First-principles data

formula  symmetry  case  theory  remark  V/N [Å3/atom]  observed
Nb2MoRu4Ag  P4/mmm, #123  (001) plane strained biaxially by -2%  DFT-r2SCAN  -  15  -
L12 ZrIr3  -  -  DFT-r2SCAN  -  16  volume 15.29 Å³/atom (diffraction)
KHgBr3  Pm-3m, #221  -  DFT-r2SCAN  -  34  -
TiMo2TaO8  P-6m2, #187  -  r2SCAN+rVV10  -  11  -
SrSnS2  Pmc2_1, #26  -  AM05  -  26  -
CuVO3  Im-3  +0.8% biaxial strain in the (111) plane  MACE-MPA-0 (machine-learned potential)  doubtful: the cells may differ in a second way, such as a distortion that only some of them made, so their differences needn't come from the stated change  10  -
Fe4O5  I4/m, #87  -  DFT-PBEsol  -  11  Fe4O5 (Cmcm): volume 9.94 Å³/atom (diffraction)
cotunnite HfO2  Pnma  -  SevenNet-0 (machine-learned potential)  -  10  HfO2 (P21/c): volume 11.53 Å³/atom (diffraction)
ScPdGa  P6_3/mmc, #194  -  SCAN+rVV10  -  17  -
PbV2O6  Pmma  -  DFT-PBEsol  -  12  -
LaPdGaSi  Cmcm, #63  -  DFT-r2SCAN  -  21  -
W5Mo7  P2/m, #10  (001) plane strained biaxially by -1%  DFT-PBEsol  -  15  -